When Al₂YLaO₆ [R32, no. 155] (biaxially strained by -2.4% in the (0001) plane) is calculated with PBE, the effective mass of electrons is 1.14 m₀.
When TaGe [P63/mmc] is calculated with r2SCAN, the cell volume per atom is 21.8 Å3/atom.
When TlCu₂Se₂ [I4/mmm, no. 139] (biaxially strained by +1.2% in the (100) plane) is calculated with PET-MAD-S 1.6 (machine-learned potential), the cell volume per atom is 21.5 Å3/atom.
We ran PBE on PtRb₂C₂ [P-3m1, no. 164] (using the Cs₂PtC₂ cell parameters) and found that its theoretical electronic band gap is 0.93 eV.
We ran PBEsol on NiMnSe₂ [P-3m1, no. 164] (P = 2.5 GPa) and found that its density of states within about 0.2 eV of the Fermi energy is 0.498 states/eV per atom, its average Fermi velocity is 3.628 10⁵ m/s, its degree of spin polarisation around EF is 20.17 % and its maximum local spin moment is 3.252 μB.
When SnPb₃STe₃ [P4/mmm, no. 123] is calculated with LDA, the theoretical electronic band gap is 0.00 eV.
When AgGaTe2 [R3m] is calculated with MACE-MPA-0 (machine-learned potential), the E_form is -0.24 eV/atom. Measurements on AgGaTe2 (I-42d) find a formation enthalpy of -140.2 kJ/mol, or -0.3633 eV/atom.
When CoAgRbO₂ [Cccm, no. 66] is calculated with PBE+U, the cell volume per atom is 16.8 Å3/atom.
We ran PBE on GeScInTe₄ [Cccm, no. 66] (remark: doubtful: the average over energy may be far from the value at the Fermi level itself, and can even change the other way) and found that its density of states within about 0.4 eV of the Fermi energy is 0.473 states/eV per atom.
When ordered PtGe₀.₅Si₀.₅ [Pmc2₁, no. 26] (ε_[010] = +1.5%, uniaxial) is calculated with PBEsol, the density of states within about 0.4 eV of the Fermi energy is 0.268 states/eV per atom, the energy difference ΔE with respect to the unstrained lattice is 1.705 meV per atom and the σ (uniaxial, tension positive) is 2.390 GPa.
When BiRbTe₂ [P6₃/mmc, no. 194] is calculated with MACE-MPA-0 (machine-learned potential), the E_form is -0.65 eV/atom.
When ZrSi₂Ge₃ [I-4m2, no. 119] is calculated with PBEsol, the density of states within about 0.2 eV of the Fermi energy is 0.493 states/eV per atom.
When Sn3Si [P3m1] is calculated with PET-OMat-S (machine-learned potential), the E_form is 0.12 eV/atom.
When Ca₃GeO [Pm-3m, no. 221] (using the Ca₃PbO cell parameters) is calculated with LDA (remark: doubtful), the lowest zone-center optical phonon frequency (negative if imaginary) is 83.91 cm^-1.
When rock-salt ZnO is calculated with LDA, the highest Gamma-point phonon wavenumber of the calculated cell is 522.3 cm^-1.
When Pb11Si [P1] is calculated with rev-vdW-DF2 (remark: doubtful), the density of states within about 0.4 eV of the Fermi energy is 0.438 states/eV per atom.
We ran PBEsol on Hf4CN2 [Cccm] and found that its density of states within about 0.4 eV of the Fermi energy is 0.475 states/eV per atom and its energy relative to the ordered I-4m2 structure is 0.780 meV per atom.
When TiSiO₄ [Cmmm, no. 65] is calculated with BLYP, the lowest zone-center optical phonon frequency (negative if imaginary) is 56.78 cm^-1.
We ran PET-OMat-S (machine-learned potential) on SmO [Fm-3m] (at 12 GPa) and found that its cell volume per atom is 14.1 Å3/atom. Experimentally, SmO (Fm-3m) at ambient pressure has a volume of 15.52 Å³/atom (diffraction).
We ran GW (G₀W₀@PBEsol) on Cu₃TeS₃Cl [R3m, no. 160] and found that its theoretical smallest valence-to-conduction band gap at the same k-point is 1.279 eV.
We ran PBE on W3VS7Se [P3m1] and found that its net magnetization is 0.07 μ_B/atom.
We ran r²SCAN+D3(BJ) on W2MoReS8 [P-6m2] (at 1 GPa) and found that its density of states within about 0.4 eV of the Fermi energy is 0.281 states/eV per atom.
We ran PET-OMAD-S (machine-learned potential) on Hg₂SrTl [Fm-3m, no. 225] and found that its lowest zone-center optical phonon frequency (negative if imaginary) is 59.58 cm^-1.
When CsH₂PO₃Te [Cm, no. 8] is calculated with PBEsol, the E_form is -1.45 eV/atom.
We ran PBE on ordered CuIn₀.₅Ga₀.₅O₂ [P-3m1, no. 164] (biaxially strained by -2% in the (10-10) plane) and found that its energy difference ΔE with respect to the unstrained lattice is 9.479 meV per atom and its average in-plane stress (σxx + σyy)/2 (tensile > 0) is -5.832 GPa.
When BiMn [P6₃/mmc, no. 194] is calculated with AM05, the density of states within about 0.2 eV of the Fermi energy is 0.491 states/eV per atom, the average Fermi velocity is 5.340 10⁵ m/s, the degree of spin polarisation around EF is 2.18 % and the maximum local spin moment is 3.415 μB. When BiMn (P63/mmc) is measured, the ordered moment is 3.95 μB (NiAs type, for Mn, neutron diffraction).
When TiP-type ZrAs [P63/mmc] (started as P63/mmc) is calculated with PBE, the unit-cell edge length a is 3.833 angstrom, the lattice parameter c is 12.96 angstrom, the D_calc is 6.693 g/cm3, the mean nearest-neighbour (NN) spacing is 2.711 angstrom and the min. NN distance for Zr is 2.679 angstrom. In the lab, it shows a = 3.8, c = 12.87 Å (hexagonal).
We ran r2SCAN on Sn₄RuMg [I4/mcm, no. 140] (remark: doubtful) and found that its density of states within about 0.4 eV of the Fermi energy is 0.222 states/eV per atom.
When Be₃HgS₂Se₂ [P3m1, no. 156] is calculated with PBEsol, the effective mass of electrons is 0.26 m₀.
When GaBiO₃ [R-3, no. 148] is calculated with revPBE (remark: doubtful: it relaxed to a cell whose proportions differ from the given one's by over 8%; without LO-TO splitting), the highest optical phonon frequency at Γ is 608 cm^-1.
When MnIr3 [Cmcm] (+2% biaxial strain in the (001) plane) is calculated with SCAN, the density of states within about 0.4 eV of the Fermi energy is 0.884 states/eV per atom, the maximum local spin moment is 3.138 μB, the energy difference ΔE with respect to the unstrained lattice is 19.87 meV per atom and the average in-plane stress (σxx + σyy)/2 (tensile > 0) is 10.79 GPa.
We ran LDA on ZnGeN₂ [P-6m2, no. 187] and found that its cell volume per atom is 12.3 Å3/atom. Experimentally, ZnGeN2 (Pna21) has a volume of 11.40 Å³/atom (diffraction).